Calculated properties

When the (010) surface plane of demicheleite-(I) (bismuth sulfide iodide) (space group Pnma) (4.2-Å-thick slab) is calculated with r2SCAN meta-GGA, the ionisation energy is 6.66 eV. In experiments on BiSI (Pnma), the ionisation energy is 6.1 eV (approximate, BiOI contamination on sample surface).
When titanium orthosilicate(010) (space group Cmmm) (9.6-Å-thick slab) is calculated with DFT (PBE), the ionisation energy is 7.35 eV.
When a freestanding sheet of Cr4S3OBr4 is calculated with DFT (PBEsol) (remark: doubtful), the ionisation energy is 5.55 eV.
We ran PBE+D3 on a freestanding sheet of 1T-tin(IV) selenide (3 monolayers) and found that its ionisation energy is 5.90 eV.
We ran PBE+D3(BJ) on a freestanding sheet of epsilon-gallium(II) selenide (1-layer-thick film) and found that its ionisation energy is 5.83 eV. When GaSe (P-6m2) is measured, the ionisation energy is 5.4 eV (ultraviolet photoemission in ultrahigh vacuum).
We ran PBE+D3(BJ) on a freestanding sheet of aluminium chloride (space group C2/m) (2 monolayers) and found that its ionisation energy is 7.82 eV.
We ran r²SCAN+rVV10 on a freestanding sheet of α-tin monoselenide (3 monolayers) and found that its ionisation energy is 4.65 eV. As measured, SnSe (orthorhombic (GeS-type, Pnma)) has an ionisation energy of 4.92 eV ((100) face, XPS secondary cut-off).
We ran r²SCAN+D4 on a freestanding sheet of ordered Bi2S0.5Se2.5 (space group C2/m) (2 monolayers) and found that its ionisation energy is 5.79 eV.
We ran DFT (PBE) on zincblende indium(III) antimonide(110) (space group F-43m) (7.0-Å-thick slab) and found that its ionisation energy is 4.60 eV. Experimentally, the (110) surface of InSb (F-43m) has an ionisation energy of 4.77 eV (single crystal, (110) face, 300 K, p-type, 5e14 cm-3, photoelectric emission).
When InGaAlAs3(100) (space group Imm2) (8.2-Å-thick slab) is calculated with r2SCAN meta-GGA, the ionisation energy is 5.24 eV.
When a sheet of Ge3H (with Cl for the outermost H) is calculated with DFT (PBEsol), the ionisation energy is 5.83 eV.
When γ-yttrium pyrosilicate(010) (16.2-Å-thick slab) is calculated with DFT (PBE), the ionisation energy is 6.41 eV.
When tetragonal yttrium oxychloride(100) (space group P4/nmm) (3.9-Å-thick slab) is calculated with DFT (PBE), the ionisation energy is 7.21 eV.
We ran DFT (PBEsol) on SnGeSi4(010) (space group Imm2) (6.0 Å thick hydrogen-passivated film) and found that its ionisation energy is 4.17 eV.
When Al2CTe(11-20) (space group R3m) (7.2-Å-thick slab) is calculated with WC, the ionisation energy is 4.57 eV.
When TlBiSeTe(11-20) (space group R3m) (8.7-Å-thick slab) is calculated with HSEsol, the ionisation energy is 4.90 eV.
When ilmenite-type LN(0001) (4.7-Å-thick slab) is calculated with DFT (PBE), the ionisation energy is 6.80 eV.
We ran DFT (PBEsol) on h-magnesia(10-10) (18.3-Å-thick slab) and found that its ionisation energy is 5.29 eV. Measurements on MgO (Fm-3m) find an ionisation energy of 6.7 eV (MIES).
We ran DFT (PBE) on ordered AlP0.5Sb0.5(11-20) (space group R3m) (14.4-Å-thick slab) and found that its ionisation energy is 4.61 eV.
When Mo3InTe3(0001) (space group P63/m) (9.1-Å-thick slab) is calculated with DFT-LDA, the ionisation energy is 4.81 eV.
We ran DFT (PBEsol) on the (010) surface of fergusonite YNbO4 (space group C2/c) (16.4 Å film) and found that its ionisation energy is 7.12 eV.
When ordered In0.5Al0.5P(100) (space group P-4m2) (6.0-Å-thick slab) is calculated with HSE06@PBE, the ionisation energy is 5.77 eV.
When the (11-20) surface of InGaSb2 (space group P3m1) (8.9 Å film) is calculated with LAK, the ionisation energy is 4.88 eV.
When baddeleyite-type TaNO(001) (7.7-Å-thick slab) is calculated with HSE06@PBE, the ionisation energy is 7.60 eV.